Simulation summary

Sn5Pt2 (R-3m, No. 166) by DFT-r2SCAN => unit-cell parameter a 4.579 angstrom, lattice constant c 27.46 angstrom, crystal density 9.825 g cm⁻³, mean nearest-neighbor separation 2.792 angstrom
C6H8As2 (P21/c, No. 14), external pressure of 8 GPa by r²SCAN+D3(BJ) => unit-cell parameter a 5.118 angstrom, lattice parameter b 4.613 angstrom, lattice constant c 11.83 angstrom, crystal density 2.953 g cm⁻³, mean nearest-neighbor separation 1.218 angstrom, shortest center-to-vertex distance in the H coordination polyhedron 1.083 angstrom
AgY2Mg (P4mm, No. 99) by DFT-r2SCAN => unit-cell parameter a 3.704 angstrom, lattice constant c 7.482 angstrom, crystal density 5.016 g cm⁻³, mean nearest-neighbor separation 3.097 angstrom
Pd2TeSeO6 (Cm, No. 8) by rVV10 => unit-cell parameter a 8.128 angstrom, lattice parameter b 7.115 angstrom, lattice constant c 6.468 angstrom, crystal density 5.671 g cm⁻³, mean nearest-neighbor separation 1.883 angstrom, lattice parameter β (conventional cell) 126.2 degrees
RhCu7 (P-6m2), at 7.5 GPa by DFT-r2SCAN => unit-cell parameter a 4.007 angstrom, lattice constant c 7.165 angstrom, crystal density 9.131 g cm⁻³, mean nearest-neighbor separation 2.324 angstrom, shortest center-to-vertex distance in the Cu coordination polyhedron 2.313 angstrom, largest Cu–ligand distance in the first coordination shell 2.619 angstrom
orthorhombic NiGe (Pnma, No. 62) by DFT-r2SCAN => unit-cell parameter a 5.293 angstrom, lattice parameter b 3.458 angstrom, lattice constant c 5.808 angstrom, crystal density 8.207 g cm⁻³, mean nearest-neighbor separation 2.324 angstrom, shortest center-to-vertex distance in the Ni coordination polyhedron 2.324 angstrom [experiment: a = 5.4, b = 3.45, c = 5.85 Å (powder, X-ray diffraction, on the paper's own axes)]
Sc4La2As2S (Cm, No. 8), (001)-plane biaxial strain: -1.6% by DFT-r2SCAN => unit-cell parameter a 12.23 angstrom, lattice parameter b 3.807 angstrom, lattice constant c 9.204 angstrom, crystal density 4.964 g cm⁻³, mean nearest-neighbor separation 2.710 angstrom, shortest center-to-vertex distance in the Sc coordination polyhedron 2.542 angstrom
MnRbSb (P4/nmm, No. 129) by DFT-PBEsol => unit-cell parameter a 4.565 angstrom, lattice constant c 8.561 angstrom, crystal density 4.879 g cm⁻³, mean nearest-neighbor separation 3.000 angstrom [experiment: a = 4.717 Å (powder, 9.9 K, neutron diffraction)]
TiAgLaO4 (P4/nmm, No. 129), external pressure of 9 GPa by DFT-r2SCAN => unit-cell parameter a 3.666 angstrom, lattice constant c 13.09 angstrom, crystal density 6.772 g cm⁻³, mean nearest-neighbor separation 2.042 angstrom [experiment: TiAgLaO4 (P4/nmm) at ambient pressure: a = 3.747, c = 13.275 Å (diffraction)]
C12H11Cl3CoN6 (P-1, No. 2), external pressure of 0.5 GPa by r²SCAN+D3(BJ) => unit-cell parameter a 6.551 angstrom, lattice parameter b 9.651 angstrom, lattice constant c 12.22 angstrom, crystal density 1.807 g cm⁻³, mean nearest-neighbor separation 1.248 angstrom, shortest center-to-vertex distance in the Cl coordination polyhedron 2.013 angstrom [experiment: C12H11Cl3CoN6 (P-1): a = 6.717, b = 9.674, c = 12.513 Å (single crystal, 100 K, single-crystal X-ray diffraction, on the paper's own axes)]
Sr2AlNbO6 (Fm-3m) by DFT-HSE06 => unit-cell parameter a 7.770 angstrom, crystal density 5.538 g cm⁻³, mean nearest-neighbor separation 2.086 angstrom, shortest center-to-vertex distance in the Sr coordination polyhedron 2.747 angstrom, largest Sr–ligand distance in the first coordination shell 2.747 angstrom [experiment: a = 7.786 Å (experimental cell edge)]
Mg2SbPO6 (Cmcm, No. 63) by DFT-r2SCAN => unit-cell parameter a 7.782 angstrom, lattice parameter b 11.90 angstrom, lattice constant c 5.215 angstrom, crystal density 4.087 g cm⁻³, mean nearest-neighbor separation 1.777 angstrom